Calculated properties

Formula	Space group	System	Functional	Remark	Result	expt.
Al2GeS	I-42d	-	PBEsol	without LO-TO splitting	highest zone-center phonon 388 cm-1	-
L12 NbRu3	Pm-3m	-	PBEsol	without LO-TO splitting	highest zone-center phonon 211 cm-1	-
SrHgIn2Ge	I4mm	-	mBEEF	-	volume 27 Å³/atom	-
TiNb$_{4}$AlC$_{2}$	P$\bar{6}$m2, hexagonal	-	MACE-MPA-0 (machine-learned potential)	without LO-TO splitting	highest zone-center phonon 535 cm-1	-
ordered Sc$_{0.25}$In$_{0.5}$Al$_{0.25}$N	Amm2, orthorhombic	external pressure of 5 GPa	r²SCAN	-	volume 14 Å³/atom	-
SrMgIn$_{4}$Pd$_{2}$	Immm, orthorhombic	-	PBEsol	-	formation energy -0.5 eV/atom	-
BaPdGa	P-6m2	-	SevenNet-l3i5 (machine-learned potential)	without LO-TO splitting	highest zone-center phonon 152 cm-1	-
ordered In$_{0.6}$Al$_{0.4}$P	I$\bar{4}$m2, tetragonal	under biaxial strain of +2% in the (001) plane	r²SCAN	-	strain normal to the (001) plane -2.167 %	-
PSeCl	P3m1, trigonal	using the AsSeCl cell parameters	rVV10	-	calculated smallest direct gap 0.842 eV	-
ordered GaP$_{0.5}$As$_{0.5}$	P3m1, trigonal	under biaxial strain of +0.5% in the (0001) plane	WC	-	energy relative to the unstrained cell 0.573 meV/atom; mean in-plane stress, positive in tension 0.892 GPa	-
Y$_{4}$As$_{3}$S	Cmmm, orthorhombic	-	LDA	doubtful: it includes the strain energy of another functional's geometry	formation energy -1.9 eV/atom	-
ZnSiN$_{2}$	R3m, rhombohedral	-	PET-OMat-S (machine-learned potential)	-	bulk modulus 161 GPa	-
CrWSi4	F222	-	LAK	-	density of states within about 0.4 eV of the Fermi level 0.260 states/eV per atom	-
RbCsMgCl$_{4}$	I4mm, tetragonal	-	PET-OMat-S (machine-learned potential)	-	lowest optical phonon at the zone centre (negative if imaginary) 45.98 cm⁻¹	-
Fe$_{4}$TiSi$_{3}$	P4/mmm, tetragonal	-	SevenNet-0 (machine-learned potential)	without LO-TO splitting	highest zone-center phonon 390 cm-1	-
c-Zr$_{3}$N$_{4}$	I$\bar{4}$3d, cubic	under biaxial strain of +1% in the (001) plane	Hartree-Fock	-	lowest optical phonon at the zone centre (negative if imaginary) 81.06 cm⁻¹	-
Ba2CaPbS4	P2/m	-	HSE06	-	calculated smallest direct gap 3.132 eV	-
ZrSi2	Cmcm	at 12 GPa	PBEsol	without LO-TO splitting	highest zone-center phonon 485 cm-1	-
Ga$_{5}$AlAs$_{2}$Sb$_{4}$	P3m1, trigonal	using the Ga$_{5}$AlP$_{2}$Sb$_{4}$ cell parameters	HSE06	-	calculated band gap 0.3 eV	-
HfNiGe	Pnma, orthorhombic	-	r²SCAN	-	density of states within about 0.4 eV of the Fermi level 0.349 states/eV per atom	-
NbCoNiSi$_{2}$	I$\bar{4}$m2, tetragonal	-	WC	-	calculated band gap 0.0 eV	-
GaAlS$_{3}$	Cc, monoclinic	+0.5% uniaxial strain parallel to [001]	PBEsol	-	volume 21 Å³/atom	-
AgInTe$_{2}$	R3m, rhombohedral	-	PBEsol	-	bulk modulus 43 GPa	AgInTe2 (I-42d): bulk modulus = 34.01 GPa (powder)
ordered Hg$_{0.4}$Zn$_{0.6}$S$_{0.2}$Te$_{0.8}$	R3m, rhombohedral	-	r²SCAN	-	volume 29 Å³/atom	-